DFT results

formula	symmetry	case	functional	remark	result	experiment
Ga₃In₄N₇	R3m, No. 160	neutral Cu in an interstitial position (Cuᵢ), 42-atom host supercell, chemical potentials taken from the elemental phases	r²SCAN+rVV10	-	formation energy 3.28 eV	-
SnRh₂Fe	I4/mmm, No. 139	(1 0 0) facet, 8.2 Å slab	HSE06 hybrid DFT	doubtful: it includes the strain energy of another functional's geometry	surface energy 1.83 J m-2	-
ZnHgTe₂	Pna2₁, No. 33	neutral Zn-on-Hg antisite defect (Zn_Hg), 32-atom host supercell, chemical potentials taken from the elemental phases	DFT-LDA	doubtful: it includes the strain energy of another functional's geometry	formation energy -0.05 eV	-
BaSb₂B₂O₇	R32, No. 155	-	PBEsol+D3(BJ)	-	mean atomic volume 13.4 Å³/atom	-
Ru₃TaBa₄O₁₂	R3̄m, No. 166	neutral O vacancy defect (Vac_O) (next to 2 Ru), simulation box of 40 atoms	HSE06 hybrid DFT	-	net μ_spin per cell 6 μB; max. atomic spin moment m_s 1.412 μB	-
Hg₃Sr	P6₃/mmc, No. 194	(0001) facet, 10.2 Å slab	r2SCAN meta-GGA	-	E_vac − E_F 3.57 eV	-
CaThI6	C2/m	sheet, 1 layer	HSE06+D3(BJ)	-	calculated E_gap 3.70 eV	-
NiPdF₆	R3̄, No. 148	(112̄0) facet, 4.9 Å slab	HSE06 hybrid DFT	-	calculated E_gap 3.63 eV	-
AmOCl	P4/nmm	-	r2SCAN meta-GGA	-	E_f -2.97 eV per atom	formation enthalpy -949.8 kJ/mol (298.15 K, critically assessed value from equilibrium constants, gas-solid equilibrium)
AuCaBa₂	R3m, No. 160	(112̄0) facet, 8.9 Å slab	HISS	-	average DOS within approximately ±0.2 eV of the Fermi level 0.992 states/eV per atom	-
Ba4SiGe	R-3m	(11-20) surface, 11.1 Å film	DFT-LDA	doubtful: it includes the strain energy of another functional's geometry	surface energy 0.49 J m-2	-
Cd5Zn3Se6Te2	R3m	Cu substituting for Zn (site 1 of 3), 1 in 9	DFT (PBEsol)	doubtful: it relaxed to a cell whose proportions differ from the given one's by over 8%	net μ_spin per cell 0.361 μB; max. atomic spin moment m_s 0.053 μB	-
Au₅Rb₇O₂	Immm, No. 71	N substituting for O (N_O), sublattice concentration 1/4	DFT-LDA	-	net μ_spin per cell 1 μB; max. atomic spin moment m_s 0.635 μB	-
Mo₃S₃Se₂Te	P1, No. 1	neutral Mo vacancy defect (Vac_Mo) (next to 2 S, 2 Se and 2 Te), simulation box of 36 atoms	r²SCAN+rVV10	-	net μ_spin per cell 2 μB; max. atomic spin moment m_s 0.312 μB	-
HfRhCuZn	F-43m	(110) surface, 8.7 Å film	HSE06 hybrid DFT	doubtful: it includes the strain energy of another functional's geometry	surface energy 1.52 J m-2	-
Y2InN	Cmcm	(001) surface, 9.6 Å film	DFT (PBEsol)	-	average DOS within approximately ±0.2 eV of the Fermi level 0.544 states/eV per atom	-
In₈SeS₇	Pm, No. 6	Br substituting for S (Br_S) (site 1 of 7), sublattice concentration 1/14	r2SCAN meta-GGA	-	substitution energy 0.98 eV	-
BiTe2Br4	P-1	Se substituting for Te (site 2 of 2), 1 in 8	r²SCAN+D3(BJ)	-	substitution energy 0.00 eV	-
NaScPb2O6	R3	Bi substituting for Pb (site 1 of 2), 1 in 6	PET-OMat-S (machine-learned potential)	-	substitution energy -0.46 eV	-
W₂VTa₃	P4/mmm, No. 123	-	PET-OMat-S (machine-learned potential)	without LO-TO splitting	highest Γ-point phonon frequency 223 cm-1	-
CdZn₃O₈	R3̄, No. 148	-	DFT (PBEsol)	-	harmonic average of the effective mass of holes over crystal directions 1.129 m_0; isotropic shear modulus μ (Hill approximation) 57.17 GPa; Hill-averaged Young's modulus 151.9 GPa; maximum phonon frequency at Γ (simulation cell) 859.2 cm-1; enthalpy of mixing ΔH_mix from the Pa3̄ end members ZnO₂ and CdO₂ 20.29 meV atom⁻¹; Poisson's ratio (Hill) 0.329	-
YMoN3	P21/m	(110) surface, 6.0 Å film	DFT (PBEsol)	-	CBM depth below vacuum 3.96 eV	-
Ir₂FeCr	Pmm2, No. 25	W substituting for Cr (W_Cr), sublattice concentration 1/8	r²SCAN+rVV10	doubtful: it includes the strain energy of another functional's geometry	substitution energy -1.55 eV	-
Al₃Ru₅Ti₂	P2/m, No. 10	(1 1 0) facet, 8.3 Å slab	HISS	doubtful: it includes the strain energy of another functional's geometry	surface energy 3.11 J m-2	-
A-lanthanum sesquioxide	-	Sc substituting for La (Sc_La), sublattice concentration 1/18	DFT (PBEsol)	-	calculated width of the largest electronic gap close to E_F 3.766 eV; calculated electronic gap between occupied and empty levels 3.766 eV	undoped La2O3 (P-3m1): band gap 5.4 eV (single crystal, optical absorption edge)
VTiC₂	P6₃/mmc, No. 194	-	HSE06 hybrid DFT	doubtful: it includes the strain energy of another functional's geometry	E_f -0.74 eV per atom	-
Hf₂Ge	I4/mcm, No. 140	(1 0 1) facet, 8.2 Å slab	DFT (PBEsol)	-	surface energy 2.20 J m-2	-
Zn₈Ti₃Zr	P3m1, No. 156	neutral Zn vacancy defect (Vac_Zn) (site 1 of 4), 36-atom host supercell, chemical potentials taken from the elemental phases	SOGGA11	doubtful: it includes the strain energy of another functional's geometry	formation energy 1.07 eV	-
cubic gallium mononitride	-	Mn substituting for Ga (Mn_Ga), sublattice concentration 1/16	PET-OMat-S (machine-learned potential)	-	substitution energy 1.63 eV	-
Ir₂TaZr	P4/mmm, No. 123	(1 1 0) facet, 6.3 Å slab	optB88-vdW	-	average DOS within approximately ±0.2 eV of the Fermi level 1.016 states/eV per atom	-
ZnRu₆V₅	Cmmm, No. 65	-	DFT (PBEsol)	-	bulk modulus B_0 270 GPa	-
TiCsTe₂	C2/c, No. 15	neutral Te-on-Ti antisite defect (Te_Ti), simulation box of 32 atoms	DFT-LDA	-	net μ_spin per cell 4 μB; max. atomic spin moment m_s 1.169 μB	-